Compound, Symmetry, Case, Theory, Remark, Result, expt.
ordered Hf1.75Zr0.25O, "Cm, no. 8", -, GGA-PBEsol, -, E_form -1.83 eV per atom, -
cadmium beryllium zinc oxide CdBeZn2O4, "I-42m, no. 121", -, QSGW, -, calculated energy gap 3.97 eV, -
tetragonal TiBaO3, -, "(110) biaxial strain, ε = -1.6%", rigid-ion Morse (force field), doubtful, strain energy 7.377 meV per atom; mean in-plane stress σ∥ (positive = tensile) -5.895 GPa, -
CdCu2SiS4, "I-42m, no. 121", -, RS-DDH, -, calculated smallest valence-to-conduction band gap at the same k-point 2.159 eV, "CdCu2SiS4 (Pmn21): optical gap = 2.52 eV (at an unstated temperature, by diffuse reflectance spectroscopy)"
SrGdZn2Ga2, P-3m1, -, GGA-PBEsol, -, calculated density 6.514 g/cm³; average distance from each atom to its closest neighbor 2.790 Å; lattice parameter a 4.467 Å; lattice parameter c 7.598 Å; mean distance d_avg of the 12 nearest atoms from the Gd site 3.005 Å, -
Pt-Pd-Cd compound PtPd2Cd, "P4/mmm, no. 123", -, GGA-PBEsol, -, single-crystal elastic constant C33 218.0 GPa; single-crystal elastic constant C44 79.01 GPa; Poisson's ratio (Hill) 0.384; longitudinal acoustic velocity (polycrystalline average) 4.240 km/s; vt (polycrystal) 1.839 km/s; Debye temperature from elastic constants 247.6 K, -
HgMg3Se3Te, P3m1, -2.4% biaxial strain in the (11-20) plane, PBEsol+D3, doubtful: this method may have relaxed the cell to another structure than the given one, atomic volume 26.9 Å³ per atom, -
AlBAsSb, "Pmm2, no. 25", "(001) biaxial strain, ε = +1%", GGA-PBEsol, -, density of states within about 0.2 eV of the Fermi energy 0.069 states/eV per atom; strain energy 1.704 meV per atom; mean in-plane stress σ∥ (positive = tensile) 1.347 GPa, -
titanium tungsten molybdenum carbide Ti4WMo3C4, "R3m, no. 160", -, PET-MAD-S 1.6 (machine-learned potential), doubtful: the cell is unstable against strain in DFT, compression modulus 217 GPa, -
ordered Mg0.25Zn0.75O, "P-4m2, no. 115", "(001) biaxial strain, ε = +1%", GGA-PBEsol, -, "lowest Γ-point phonon frequency excluding acoustic modes (imaginary reported as negative) 104.8 cm^-1; mean phonon thermal conductivity κph at a temperature of 300 K 30.70 W/(m K); lattice thermal conductivity κ⊥ (normal to c) at 300 K 33.53 W/(m K); c-axis lattice thermal conductivity at 300 K 25.04 W/(m K); mean phonon thermal conductivity κph at 300 K, excluding phonon-isotope scattering 33.04 W/(m K)", -
thorium phosphide Th3P4, "R-3m, no. 166", -, HSE06, -, calculated energy gap 0.16 eV, Th3P4 (I-43d): band gap = 0.44 eV (experimental value quoted from Schoenes et al.)
SiSe2, "Pa-3, no. 205", -, SCAN, doubtful: it includes the strain energy of another functional's geometry, energy per atom referenced to the I-42d structure 511.8 meV per atom, -
Ba-Sr-Ca-Mg compound Ba2SrCa7Mg2, "I4mm, no. 107", -, BEEF-vdW, -, density of states within about 0.4 eV of the Fermi energy 1.265 states/eV per atom, -
Ag-Pd-Sn compound AgPdSn2, "P4/mmm, no. 123", -, GGA-PBEsol, -, E_form -0.18 eV per atom, -
yttrium indium nitride YInN2, "Pmn21, no. 31", -, PBEsol on HSE06 bands + SOC, -, "orientation-averaged electron mobility at 300 K 630.2 cm² V⁻¹ s⁻¹; μh (300 K, directional average) 15.77 cm² V⁻¹ s⁻¹", -
MoTa3GeP3, "Amm2, no. 38", -, HSE06, -, calculated energy gap 0.00 eV, -
Ti-Pt compound TiPt3, "I4/mmm, no. 139", -, rev-vdW-DF2, -, density of states within about 0.2 eV of the Fermi energy 0.626 states/eV per atom; Fermi-surface average of vF 3.227 10⁵ m/s, -
SnHf2Se4Te2, "P3m1, no. 156", -, r2SCAN+D3(BJ), -, atomic volume 27.6 Å³ per atom, -
ordered Ta0.75Nb0.25As, "C2, no. 5", -, PET-OMat-S (machine-learned potential), -, GH 91.55 GPa; Hill-averaged Young's modulus 233.2 GPa; highest Gamma-point phonon wavenumber of the calculated cell 284.3 cm^-1; TaAs–NbAs mixing energy (I41md endmembers as reference) 0.647 meV per atom; Poisson's ratio (Hill) 0.274; longitudinal acoustic velocity (polycrystalline average) 5.174 km/s, -
Y-Ag-Cu-In compound YAgCuIn, "F-43m, no. 216", at the lattice parameters of ScAgCuIn, r²SCAN, -, room-temperature resistivity 13.8 micro-ohm cm, -
YSi2NbO8, "I-4m2, no. 119", -, r²SCAN, -, E_form -3.16 eV per atom, -
ordered Hf0.75Ti0.25C, "I4/mmm, no. 139", -, r²SCAN, -, room-temperature resistivity 17.9 micro-ohm cm, -
Pt-Rh-Li-Au compound Pt4Rh6LiAu, "I4/mmm, no. 139", -, vdW-DF, doubtful: it includes the strain energy of another functional's geometry, E_form 0.05 eV per atom, -
Ga2BAs3, "I-4m2, no. 119", "(001) biaxial strain, ε = +3%", PET-MAD-S 1.6+D3(BJ) (machine-learned potential), -, strain energy 15.70 meV per atom; mean in-plane stress σ∥ (positive = tensile) 4.176 GPa, -